Compound; Space group; Theory; Result; experimental value
trigonal F6Fe2Li; P3; r2SCAN+U; volume 11 Å^3/atom; F6Fe2Li (P42nm): volume = 11.34 Å³/atom (diffraction)
PbBiO2Br; Cmcm; PBE; volume 22 Å^3/atom; -
orthorhombic arsenic trioxide; Fdd2; r2SCAN+rVV10; formation energy from the elements -1.2 eV atom⁻¹; As2O3 (phase not stated): formation enthalpy = -1.362 eV/atom (298 K)
tetragonal FeLiNi2O4; P4/mmm; r2SCAN+U; volume 9 Å^3/atom; -